We ran r²SCAN+rVV10 on WPtSe4 (P3m1, No. 156) and found that its formation energy is -0.33 eV/atom.
When GeSb2S4 (I-4m2, No. 119) is calculated with PBEsol, the formation energy is -0.20 eV/atom.
When Hf5Si4N (R-3m, No. 166) is calculated with MACE-MPA-0 (machine-learned potential), the formation energy is -0.71 eV/atom.
When Fe3CoNi8 (Pmmm) is calculated with PBEsol, the formation energy is -0.07 eV/atom.
When ordered Al0.625Ga0.375 (C2/m, No. 12) is calculated with PBEsol, the formation energy is 0.02 eV/atom.
We ran PBE on PZT 50/50 (Pb2ZrTiO6) (I4mm, No. 107) (remark: doubtful: it includes the strain energy of another functional's geometry) and found that its formation energy is -2.37 eV/atom.
We ran PBE+U on Li4EuLu3Sn4 (P63mc, No. 186) and found that its formation energy is -0.56 eV/atom.
We ran AM05 on HfTaV4 (R-3m, No. 166) (remark: doubtful: it includes the strain energy of another functional's geometry) and found that its formation energy is -0.02 eV/atom.
We ran PET-OMAD-S (machine-learned potential) on HfW3Si4 (Pmm2) and found that its formation energy is -0.20 eV/atom.
We ran SevenNet-l3i5 (machine-learned potential) on TaVN2 (Pmm2) and found that its formation energy is -1.02 eV/atom.
Measurements on ZrFe2 (Fd-3m) find a formation enthalpy of -75 kJ/mol (298.15 K, value recommended from a review of earlier thermodynamic measurements). When cubic Laves phase ZrFe2 is calculated with PBE, the formation energy is -0.29 eV/atom.
Experiment gives CuCr2O4 (I41/amd) a formation enthalpy of -1293 kJ/mol (298 K). When copper chromite (CuCr2O4) (Fd-3m, No. 227) is calculated with WC (remark: doubtful: it includes the strain energy of another functional's geometry), the formation energy is -1.75 eV/atom.